{"compound": "Hg3 S2 Se1", "space_group": "Cc", "system": "Sb_Hg defect (site 1 of 3), 1 of 18 replaced", "method": "HSE", "calculated largest E_g near the Fermi energy [eV]": 0.594, "calculated electronic gap between occupied and empty levels [eV]": 0.000}
{"compound": "BaYCuSe3", "space_group": "Cmcm", "method": "DSH", "calculated largest E_g near the Fermi energy [eV]": 2.501, "calculated electronic gap between occupied and empty levels [eV]": 2.501}
{"compound": "manganese bismuth telluride MnBi2Te4", "space_group": "P-1", "system": "neutral V_Mn defect (site 2 of 2), 28-atom supercell", "method": "r²SCAN", "remark": "not the ground state", "calculated largest E_g near the Fermi energy [eV]": 0.500, "calculated electronic gap between occupied and empty levels [eV]": 0.000, "lab value": "undoped MnBi2Te4 (R-3m): band gap = 0.17 eV (single crystal, 30 K, infrared interband onset)"}
{"compound": "ordered Sn0.5Ge0.5S0.375Se0.625", "space_group": "Pm", "system": "N_S defect (site 2 of 3), 1 of 6 replaced", "method": "HSE", "calculated largest E_g near the Fermi energy [eV]": 0.964, "calculated electronic gap between occupied and empty levels [eV]": 0.000}